First-principles data

## triclinic boric acid
r2SCAN+rVV10 results
calculated least direct gap: 6.90 eV

## double perovskite Ca2CoO6Re
r2SCAN+U results
mean Bader charge (Ca): 1.61 e
mean Bader charge (Co): 1.43 e
mean Bader charge (Re): 2.81 e
mean Bader charge (O): -1.24 e

## BaPt$_{3}$As (Cmcm)
r2SCAN results
electrons per atom (filled shells, Ba 5p): 6.0
band centre from the Fermi level (filled shells, Ba 5p): -13.01 eV
electrons per atom (filled shells, Pt 5d): 9.1
band centre from the Fermi level (filled shells, Pt 5d): -3.17 eV
electrons per atom (filled shells, As 4s): 1.7
band centre from the Fermi level (filled shells, As 4s): -12.16 eV

## K2Co2PtO6 (C2/m)
r2SCAN+U results
energy above hull: 0.0 meV/atom
density: 5.90 g/cm³
formation energy with spin-orbit coupling: -1.329 eV/atom

## LaZnAlGe2 (P3m1)
r2SCAN results
wavelength (dip in reflectance): 650 nm
reflectance (dip in reflectance): 46 %

## Cs$_{2}$Hg$_{3}$Sn$_{2}$S$_{8}$ (P$\bar{1}$)
r2SCAN+rVV10 results
elastic constant (C24): -4.6 GPa
elastic constant (C25): -0.7 GPa
elastic constant (C26): -4.9 GPa
elastic constant (C34): 5.9 GPa
elastic constant (C35): 0.0 GPa
elastic constant (C36): 0.5 GPa

## ScNiCu (Cmcm)
r2SCAN results
volume: 14.5 Å³/atom

## CuZr5S10 (P1)
r2SCAN results
mean Bader charge (Cu): 0.57 e
mean Bader charge (Zr): 2.13 e
mean Bader charge (S): -1.12 e

## K$_{3}$Sb$_{2}$(NO$_{3}$)$_{2}$F$_{7}$ (C2/m)
r2SCAN results
distance to the next valence band: 0.04 eV

## LaMgNiSn$_{2}$ (P4/nmm)
r2SCAN results
resistivity times mean free path along worst axis: 71.5 ×10⁻¹⁶ Ω m²

## Tl3PuF7 (Cm)
r2SCAN+U results
energy of formation: -2.83 eV/atom

## ordered Cs$_{0.8}$K$_{0.2}$F (I4/m)
r2SCAN results
energy of formation: -2.85 eV/atom

## CsRbSiTe$_{3}$ (C2/m)
HSE06 results
calculated band gap: 1.67 eV

## α-NiMoO4 (C2/m)
HSE06 results
calculated least direct gap: 4.16 eV
lab value: smallest direct gap = 2.99 eV (single crystal, 295 K, optical absorption)

## Zr4PtC2 (Cmcm)
r2SCAN results
interband ε2 (3 eV): 12
interband ε2 (5 eV): 11

## FeCo$_{7}$ (Pmmm)
r2SCAN results
magnetisation: 2.08 T
spin polarisation at Fermi level: -55 %